Crystal	Space group	Theory	V/N [Å³/atom]	experiment
Cs₂Tl₃I₅Br₂	Pmmm, orthorhombic	r²SCAN+rVV10	41.7	-
UNpMnB₆	Pbam, orthorhombic	DFT (r2SCAN)	10.4	-
(CNCl)(CCl₄)	Cc, monoclinic	r²SCAN+D4	25.4	-
Ni2ScRuO6	R3	r²SCAN+U	10.5	-
Li₅AsTe	P6₃/mmc, hexagonal	r²SCAN+rVV10	18.7	-
NaTaO₂	R3m, rhombohedral	DFT (r2SCAN)	10.9	-
BiSI	P3m1, trigonal	r²SCAN+D4	33.2	BiSI (Pnma): volume = 29.62 Å³/atom (diffraction)
α-EuB₃O₆	-	DFT (r2SCAN)	10.0	volume = 9.87 Å³/atom (293 K, diffraction)
MnP-type NiGe	-	DFT (r2SCAN)	13.3	volume = 13.40 Å³/atom (diffraction)
V₄C₃H₂	R3̄m, rhombohedral	DFT (r2SCAN)	8.0	-
Fe₂ThO₄	I4₁/amd, tetragonal	r²SCAN+U	13.4	-
NaGa₂H₇	Pc, monoclinic	DFT (r2SCAN)	14.9	-
LiCaIr	P63/mmc	DFT (r2SCAN)	18.6	-
Sc₆RuPd₂	P6̄2m, hexagonal	DFT (PBE)	20.5	-
K₂LiGaAs₂	Pmmn, orthorhombic	r²SCAN+rVV10	26.3	K2LiGaAs2 (Cmce): volume = 24.63 Å³/atom (diffraction)
Hf₂ZrN₄	R3̄m, rhombohedral	DFT (PBE)	12.2	-
SiO₂	I4̄2d, tetragonal	r²SCAN0	14.9	SiO2 (P3121): volume = 12.58 Å³/atom (diffraction)
TaSeS	R3m, rhombohedral	DFT (r2SCAN)	21.9	-
Be₇SiN₆	Pm, monoclinic	DFT (PBE)	7.3	-
Be2(BO3)(HF2)	R32	hybrid DFT (HSE06)	12.1	-
YIrB	Pnma, orthorhombic	DFT (r2SCAN)	16.6	-
LiBaVO₄	P6₃, hexagonal	DFT (r2SCAN)	15.4	-
Li₃AlMo₂O₆	C2/m, monoclinic	r²SCAN+U	9.4	-
Fe₂WO₆	Pbcn, orthorhombic	r²SCAN+U	10.6	volume = 10.59 Å³/atom (diffraction)